Calculated properties

r²SCAN+rVV10//rev-vdW-DF2 gives N₂H₄* decomposition to 2 NH₂* on the (0001) surface of ruthenium already carrying 1.3 cyclopentadienyl (Cp) groups per square nanometer (1.59 nm² cell) (remark: the same calculation in rev-vdW-DF2 missed its lab check on clean surfaces' barriers; the clean surface's cell may differ in width) a difference in gas-referenced transition-state energy between the covered and clean surfaces (covered − clean) of 0.29 eV.
LAK on r²SCAN geometries predicts that a Ga atom (bonded to 4 O; 3.78 Å from the defect) at interstitial H (charge -1; as a hydroxyl; nearest metals Ga at 2.5 Å, Ga at 2.6 Å, Ga at 2.6 Å, Ga at 2.7 Å and Ga at 3.0 Å) in a-Ga2O3 (remark: such values missed their lab check; a learned potential made the glass; metals trap two of the electrons, and in HSE06 such forms are almost never as stable as charge +1) has a ⁷¹Ga QCC (C_Q) of -10.3 MHz.
transition-state theory on optB88-vdW//r²SCAN+rVV10 predicts that the reaction Mo(PhEt)2 → C16H19Mo* + H* (by C-H scission; Mo(PhEt)2 = bis(ethylbenzene)molybdenum) at a full inhibitor layer of butanethiol (bound by BuSH → C4H9S* + ½ H2; 5.9 per nm²) on bare Mo(110) slab (1.54 nm² cell, gas at 10 Pa) (remark: not checked against measurements; from a constrained structure, not a true saddle; the inhibitors move aside, over an unknown barrier; with estimated vibrations) has an activation energy for reaction out of the adsorbed state from the Arrhenius equation at 250 °C of 4.41 eV and a log10 k_fwd (k_fwd in s⁻¹, adsorbed reactant) at 250 °C of -30.0.
RPBE ΔSCF on r²SCAN+rVV10 geometries predicts that an F atom (bonded to Si, and to W of the surface; F-Si 1.70 Å, F-surface W 2.22 Å) of intact adsorbed SiF4 on bare W(110) (coverage 0.88 per nm²) (remark: its lab check passed, but had no case like this; partly dissociated, with a bond stretched by over 18%; at best metastable, as a reacted form is lower) has a binding energy of the F 1s photoemission line (zero at the Fermi level, calibrated using one measured line) of 685.71 eV.
r²SCAN-D4//ωB97X-D3(BJ) predicts that the gas-phase dissociative ionization e⁻ + GeMeI → GeI⁺ + CH3 + 2 e⁻ (remark: not checked against measurements) has a thermochemical threshold at 0 K of 9.71 eV.
HSE06 predicts that P on Al's site in α-Al2O3 in R-3c (charge -3, spin 1/2, about C1 symmetry, nucleus: O with 4 Al at 1.79 to 2.02 Å, 2.78 Å from the atom with the most spin) (remark: this charge is never the stable one) has a p-projected spin magnetization within the atom's PAW sphere of 0.020 electrons.
PBEsol predicts that a superlattice of alternating (110) layers of perovskite SrTiO3 and CaZrO3 (1 and 1 cation planes in turn, stress-free, space group Ccc2, pseudocubic axes a ≤ b) (remark: the same calculation in r2SCAN+rVV10 missed its lab check; the cell is polar, so this may be a frozen ferroelectric's response; omits the quantum motion that keeps real SrTiO3 non-polar) has a soft-mode frequency (E ∥ a) of 81 cm⁻¹, a frequency of the soft mode polarized along b of 81 cm⁻¹, a frequency of the soft mode polarized along c of 121 cm⁻¹, an a-axis soft-mode contribution normalized to the a-axis ionic dielectric constant of 0.15, a relative contribution of the soft mode to the lattice dielectric constant along b of 0.15 and a fractional soft-mode contribution to ε_ion along c of 0.13.
HISS predicts that a +2 charged peroxide defect (self-trapped holes) in amorphous InGaZnO4 with a low density of 5.53 g cm⁻³ (on atoms within a few Å of an O site at the top of the valence band, originally bonded to Ga at 1.95 Å, Zn at 1.97 Å, Zn at 2.04 Å, Zn at 2.08 Å) (remark: a learned potential made the glass; not checked against measurements, and a related check on crystals missed; one site in one model) has a transition level (2+/0) below E_c of 1.95 eV and a transition level (2+/0) above E_v of 1.32 eV.
transition-state theory on ωB97M(2)//PBE0-D3(BJ) predicts that the gas-phase reaction Al(NMe2)3 + H2S → Al(NMe2)2(SH) + HNMe2 (remark: not checked against measurements; the reactants first form a complex; the barrier from the reactants' complex may be much higher) has a log10(k′/s⁻¹), with k′ the pseudo-first-order rate constant at 100 Pa co-reactant and 200 °C of 3.1, a log10(k′/s⁻¹), with k′ the pseudo-first-order rate constant at 100 Pa co-reactant and 300 °C of 3.0 and a log10(k′/s⁻¹), with k′ the pseudo-first-order rate constant at 100 Pa co-reactant and 400 °C of 3.0.
rev-vdW-DF2 predicts that W2B in I4/mcm has an average volume per atom of 12.3 A^3/atom. When it is measured, the volume is 12.26 Å³/atom (diffraction).
transition-state theory on optB88-vdW//r²SCAN+rVV10 predicts that the reaction O-H* + HfCp(NMe2)3 → O-Hf(C5H5)(NMe2)2* + HNMe2 (HfCp(NMe2)3 = (cyclopentadienyl)tris(dimethylamido)hafnium) at a full inhibitor layer of 2,2,6,6-tetramethyl-3,5-heptanedione (enol) (bound by Hthd + OH* → C11H19O2* + H2O; 1.7 per nm²), less one molecule per cell, on amorphous HfO2 with 6.7 OH per nm² (1.19 nm² cell, gas at 10 Pa) (remark: not checked against measurements; one patch of a glass that a learned potential made; with estimated vibrations) has a lg(r_net / s⁻¹) per site, competing pathways excluded, T = 150 °C of 4.1, a lg(r_net / s⁻¹) per site, competing pathways excluded, T = 250 °C of 4.1 and a lg(r_net / s⁻¹) per site, competing pathways excluded, T = 350 °C of 3.9.
ωB97X-D3(BJ) predicts that gaseous Mg(CF3)2⁻ (doublet, anion of: bis(trifluoromethyl)magnesium) has a distance from the magnesium centre to a ligand carbon atom of 2.223 Å and a θ(C–Mg–C) of 112 degrees.